Calculated properties

orthorhombic Al<sub>2</sub>Ba<sub>3</sub>Si<sub>2</sub> (space group Immm), biaxially strained by -1.5% in the (100) plane by r2SCAN => lattice parameter a 4.332 angstrom, cell parameter along the b axis 5.063 angstrom, unit-cell parameter c 19.66 angstrom, ρ 4.022 g/cc, mean nearest-neighbor separation 2.955 angstrom, min. Ba–1NN distance 3.467 angstrom; vs lab value: Al2Ba3Si2 (Immm): a = 4.204, b = 5.081, c = 19.57 Å (diffraction, on the paper's own axes)
monoclinic ordered Ge<sub>0.75</sub>Si<sub>1.25</sub>C (space group Pm), biaxially strained by -2.4% in the (100) plane by r2SCAN => lattice parameter a 4.975 angstrom, cell parameter along the b axis 2.928 angstrom, unit-cell parameter c 10.91 angstrom, ρ 4.249 g/cc, mean nearest-neighbor separation 1.914 angstrom, min. Si–1NN distance 1.824 angstrom
orthorhombic ordered In<sub>0.5</sub>Ga<sub>0.5</sub>As<sub>0.5</sub>Sb<sub>0.5</sub> (space group Pmm2), -0.75% uniaxial deformation along [010] by PBEsol => lattice parameter a 4.287 angstrom, cell parameter along the b axis 4.298 angstrom, unit-cell parameter c 6.143 angstrom, ρ 5.593 g/cc, mean nearest-neighbor separation 2.579 angstrom, min. In–1NN distance 2.641 angstrom
rhombohedral Nb<sub>5</sub>TaN<sub>6</sub> (space group R32), at p = 6 GPa by PBE => lattice parameter a 5.091 angstrom, unit-cell parameter c 17.21 angstrom, ρ 9.408 g/cc, mean nearest-neighbor separation 2.215 angstrom, min. Nb–1NN distance 2.218 angstrom, first-shell Nb bond distance (max.) 2.228 angstrom
orthorhombic Zn<sub>2</sub>CoRhDy<sub>2</sub> (space group Pnma) by PBE => lattice parameter a 7.070 angstrom, cell parameter along the b axis 3.893 angstrom, unit-cell parameter c 15.87 angstrom
monoclinic In<sub>3</sub>PAsSb (space group Cm), -1.5% uniaxial deformation along [100] by r2SCAN => lattice parameter a 14.29 angstrom, cell parameter along the b axis 4.382 angstrom, unit-cell parameter c 6.200 angstrom, ρ 5.394 g/cc, mean nearest-neighbor separation 2.614 angstrom, min. P–1NN distance 2.549 angstrom
WMo7N8 (space group P3m1), -3% biaxial strain in the (0001) plane by PBE => lattice parameter a 5.572 angstrom, unit-cell parameter c 5.777 angstrom, ρ 10.34 g/cc, mean nearest-neighbor separation 2.136 angstrom, min. N–1NN distance 2.121 angstrom, first-shell N bond distance (max.) 2.197 angstrom
rhombohedral ordered Ga<sub>0.5</sub>Al<sub>0.5</sub>As<sub>0.5</sub>Sb<sub>0.5</sub> (space group R3m), biaxially strained by +2% in the (0001) plane by PBE => lattice parameter a 4.331 angstrom, unit-cell parameter c 20.57 angstrom, ρ 4.373 g/cc, mean nearest-neighbor separation 2.562 angstrom, min. Ga–1NN distance 2.611 angstrom, first-shell Ga bond distance (max.) 2.691 angstrom
Bi<sub>2</sub>Te<sub>2</sub>Se, 2D sheet by PBEsol => lattice parameter a 4.263 angstrom, mean nearest-neighbor separation 3.037 angstrom, out-of-plane distance between the outermost atoms 7.207 angstrom, min. Te–1NN distance 3.028 angstrom, first-shell Te bond distance (max.) 3.028 angstrom
hexagonal WAsBr (space group P-6m2), at p = 6 GPa by PBE+D3(BJ) => lattice parameter a 3.075 angstrom, unit-cell parameter c 13.02 angstrom, ρ 10.55 g/cc, mean nearest-neighbor separation 2.604 angstrom, min. As–1NN distance 2.577 angstrom, first-shell As bond distance (max.) 2.577 angstrom
Sc (space group Im-3m) by PBE => lattice parameter a 3.674 angstrom, ρ 3.010 g/cc, mean nearest-neighbor separation 3.182 angstrom; vs lab value: a = 3.752 Å (β, bcc, 1623 K); Sc (α, P63/mmc): density = 2.99 g/cm³ (293 K)
CuAl7 (space group C2/m), at 3 GPa by PBEsol => lattice parameter a 9.594 angstrom, cell parameter along the b axis 5.557 angstrom, unit-cell parameter c 4.763 angstrom, ρ 3.498 g/cc, mean nearest-neighbor separation 2.725 angstrom, min. Cu–1NN distance 2.708 angstrom
trigonal GaBN<sub>2</sub> (space group P3m1) by PBEsol => lattice parameter a 2.873 angstrom, unit-cell parameter c 4.784 angstrom, ρ 5.269 g/cc, mean nearest-neighbor separation 1.651 angstrom
gallium-I, at p = 8 GPa by PBE => lattice parameter a 4.373 angstrom, cell parameter along the b axis 7.482 angstrom, unit-cell parameter c 4.402 angstrom, ρ 6.431 g/cc, mean nearest-neighbor separation 2.432 angstrom, min. Ga–1NN distance 2.432 angstrom; vs lab value: Ga (A11, Cmce): a = 4.52 Å (293 K, on the paper's own axes); Ga (orthorhombic, Cmce) at ambient pressure: density = 5905 kg/m³
orthorhombic Sn<sub>4</sub>Na<sub>9</sub> (space group Cmcm) by PBE => lattice parameter a 5.428 angstrom, cell parameter along the b axis 9.415 angstrom, unit-cell parameter c 29.28 angstrom, ρ 3.027 g/cc, mean nearest-neighbor separation 3.162 angstrom, min. Sn–1NN distance 2.847 angstrom; vs lab value: a = 5.42, b = 9.39, c = 29.62 Å (diffraction, on the paper's own axes)
Cd2AsCl (space group P3m1), at 3 GPa by PBEsol => lattice parameter a 4.560 angstrom, unit-cell parameter c 5.482 angstrom, ρ 5.640 g/cc, mean nearest-neighbor separation 2.632 angstrom, min. Cl–1NN distance 2.632 angstrom, first-shell Cl bond distance (max.) 2.740 angstrom